Simulation summary

ZnRhPtTi (I-4m2, no. 119) was studied in r2SCAN+rVV10, where its average DOS within approximately ±0.2 eV of the Fermi level equals 0.328 states/eV per atom and its avg. Fermi velocity v<sub>F</sub> equals 6.150 10⁵ m/s.

Within vdW-DF-cx, Ni<sub>2</sub>InCa<sub>2</sub> (Immm, no. 71) is found to have an average DOS within approximately ±0.2 eV of the Fermi level of 0.718 states/eV per atom.

Within LAK, CaScCu2Si2 (P-3m1) (on the lattice of CaScCu2Ga2) is found to have an average DOS within approximately ±0.2 eV of the Fermi level of 0.300 states/eV per atom.

Within DFT-r2SCAN, ZnAu<sub>4</sub>Hf (Cmmm, no. 65) is found to have an average DOS within approximately ±0.2 eV of the Fermi level of 0.345 states/eV per atom, an orientationally averaged unscreened plasma frequency of 4.772 eV and a mean ρ<sub>0</sub> × λ over crystal directions of 16.69 10⁻¹⁶ Ω m².

RhZr<sub>2</sub>Mg (P4mm, no. 99) (+1.5% uniaxial strain along [110]) was studied in DFT-PBEsol, where its average DOS within approximately ±0.2 eV of the Fermi level equals 0.492 states/eV per atom, its avg. Fermi velocity v<sub>F</sub> equals 4.033 10⁵ m/s, its energy difference ΔE with respect to the unstrained lattice equals 1.698 meV per atom and its uniaxial stress σ (positive in tension) equals 1.939 GPa.

Within r2SCAN+rVV10, HfTe<sub>2</sub> (P6<sub>3</sub>mc, no. 186) (-2% biaxial strain in the (0001) plane) is found to have an average DOS within approximately ±0.2 eV of the Fermi level of 0.255 states/eV per atom, an energy difference ΔE with respect to the unstrained lattice of 7.798 meV per atom and a ⟨σ<sub>∥</sub>⟩ (tension positive) of -2.031 GPa.

Within DFT-HSE06, TaNb2VN4 (Pmm2) is found to have an average DOS within approximately ±0.2 eV of the Fermi level of 0.033 states/eV per atom.

Within SCAN+rVV10, AlFeCr<sub>2</sub> (Pmmm, no. 47) (-2.4% biaxial strain in the (001) plane) (remark: doubtful) is found to have an average DOS within approximately ±0.2 eV of the Fermi level of 0.377 states/eV per atom, an avg. Fermi velocity v<sub>F</sub> of 3.291 10⁵ m/s, a degree of spin polarisation around E<sub>F</sub> of -34.81 %, a highest spin magnetic moment among all atomic sites of 2.618 Bohr magnetons, an energy difference ΔE with respect to the unstrained lattice of 16.75 meV per atom and a ⟨σ<sub>∥</sub>⟩ (tension positive) of -9.642 GPa.

SnCuAu<sub>4</sub> (Cmmm, no. 65) was studied in rev-vdW-DF2, where its average DOS within approximately ±0.2 eV of the Fermi level equals 0.304 states/eV per atom.

Within DFT-HSE06, NbRhCu4 (F-43m) is found to have an average DOS within approximately ±0.2 eV of the Fermi level of 0.145 states/eV per atom.

Zr2InAl (P4/mmm) (-0.5% biaxial strain in the (100) plane) was studied in DFT-PBEsol, where its average DOS within approximately ±0.2 eV of the Fermi level equals 0.689 states/eV per atom, its avg. Fermi velocity v<sub>F</sub> equals 3.997 10⁵ m/s, its energy difference ΔE with respect to the unstrained lattice equals 0.549 meV per atom and its ⟨σ<sub>∥</sub>⟩ (tension positive) equals -0.944 GPa.

Within HSE12s, Fe<sub>3</sub>Pt (R-3m, no. 166) is found to have an average DOS within approximately ±0.2 eV of the Fermi level of 0.405 states/eV per atom, a degree of spin polarisation around E<sub>F</sub> of -43.63 % and a highest spin magnetic moment among all atomic sites of 3.561 Bohr magnetons. As measured, Fe3Pt (Pm-3m) has an ordered moment of 2.7 μB (for Fe).

Within DFT-HSE06, YCaSe<sub>2</sub> (R-3m, no. 166) is found to have an average DOS within approximately ±0.2 eV of the Fermi level of 0.320 states/eV per atom and an avg. Fermi velocity v<sub>F</sub> of 7.164 10⁵ m/s.

TiRhSn (P63/mmc) was studied in PBEsol+SOC, where its average DOS within approximately ±0.2 eV of the Fermi level equals 0.692 states/eV per atom.

Within DFT-r2SCAN, Al<sub>4</sub>PtRu<sub>3</sub> (Pmmm, no. 47) is found to have an average DOS within approximately ±0.2 eV of the Fermi level of 0.496 states/eV per atom.

Within BEEF-vdW, CrMoIr8 (P4/m) is found to have an average DOS within approximately ±0.2 eV of the Fermi level of 0.934 states/eV per atom, a degree of spin polarisation around E<sub>F</sub> of 7.62 % and a highest spin magnetic moment among all atomic sites of 1.805 Bohr magnetons.

PdTiGe (P-62m, no. 189) was studied in DFT (LDA), where its average DOS within approximately ±0.2 eV of the Fermi level equals 0.562 states/eV per atom.

Within optPBE-vdW, CaLaYAg (P4mm) is found to have an average DOS within approximately ±0.2 eV of the Fermi level of 1.359 states/eV per atom.

Within optB86b-vdW, GaV<sub>2</sub>C (R-3m, no. 166) is found to have an average DOS within approximately ±0.2 eV of the Fermi level of 0.628 states/eV per atom and an avg. Fermi velocity v<sub>F</sub> of 3.128 10⁵ m/s.

Within DFT-r2SCAN, TiHf<sub>2</sub>Se<sub>4</sub>Te<sub>2</sub> (P3m1, no. 156) is found to have an average DOS within approximately ±0.2 eV of the Fermi level of 0.217 states/eV per atom.

Pt<sub>6</sub>Y<sub>2</sub>B (Fm-3m, no. 225) (on the lattice of Y2Ni6B) was studied in HSEsol, where its average DOS within approximately ±0.2 eV of the Fermi level equals 0.604 states/eV per atom.

Ba2SrInC (P4/mmm) (on the lattice of Ba2SrInO) was studied in MS-PBEl, where its average DOS within approximately ±0.2 eV of the Fermi level equals 1.627 states/eV per atom.

YAl (Pm-3m) was studied in rSCAN, where its average DOS within approximately ±0.2 eV of the Fermi level equals 0.329 states/eV per atom and its avg. Fermi velocity v<sub>F</sub> equals 6.003 10⁵ m/s.

Within HSE03+SOC, Mo<sub>2</sub>GeSi<sub>3</sub> (C2, no. 5) (on the lattice of Ti2GeSi3) is found to have an average DOS within approximately ±0.2 eV of the Fermi level of 0.064 states/eV per atom.

Within DFT-PBEsol, BaCoNiP2 (I-4m2) is found to have an average DOS within approximately ±0.2 eV of the Fermi level of 0.893 states/eV per atom, a degree of spin polarisation around E<sub>F</sub> of -10.75 % and a highest spin magnetic moment among all atomic sites of 0.310 Bohr magnetons.

AlV<sub>3</sub>Nb<sub>2</sub> (R-3m, no. 166) (-1.2% biaxial strain in the (11-20) plane) was studied in r2SCAN+SOC, where its average DOS within approximately ±0.2 eV of the Fermi level equals 0.995 states/eV per atom, its energy difference ΔE with respect to the unstrained lattice equals 3.529 meV per atom and its ⟨σ<sub>∥</sub>⟩ (tension positive) equals -3.227 GPa.

AlAgY (P-62m, no. 189) was studied in DFT-HSE06, where its average DOS within approximately ±0.2 eV of the Fermi level equals 0.474 states/eV per atom.

Rh<sub>2</sub>GeSb (Pmc2<sub>1</sub>, no. 26) was studied in SOGGA11, where its average DOS within approximately ±0.2 eV of the Fermi level equals 0.174 states/eV per atom.

Al<sub>2</sub>RhPt (Fm-3m, no. 225) was studied in MS2, where its average DOS within approximately ±0.2 eV of the Fermi level equals 0.651 states/eV per atom and its avg. Fermi velocity v<sub>F</sub> equals 4.717 10⁵ m/s.

Within r2SCAN-L, WTaGeSi<sub>3</sub> (P4mm, no. 99) (+1.6% biaxial strain in the (100) plane) is found to have an average DOS within approximately ±0.2 eV of the Fermi level of 0.241 states/eV per atom.

Within AM05, Zr2VMo (Fm-3m) (remark: not the ground state) is found to have an average DOS within approximately ±0.2 eV of the Fermi level of 1.359 states/eV per atom, an avg. Fermi velocity v<sub>F</sub> of 3.724 10⁵ m/s, a degree of spin polarisation around E<sub>F</sub> of -17.32 % and a highest spin magnetic moment among all atomic sites of 1.833 Bohr magnetons.

Within DFT-r2SCAN, TaNbCo6 (P4/mmm) is found to have an average DOS within approximately ±0.2 eV of the Fermi level of 0.706 states/eV per atom.